[HSE06] B3N2P [I-4m2], +0.75% (110) biaxial strain: calculated smallest direct gap = 2.676 eV
[M05-2X] Cu2CdSiS4 [Pmn21], +1.5% uniaxial strain along [010], other dimensions held: calculated smallest direct gap = 5.011 eV [measured: unstrained Cu2CdSiS4 (Pmn21): optical gap 2.52 eV (at an unstated temperature, by diffuse reflectance spectroscopy)]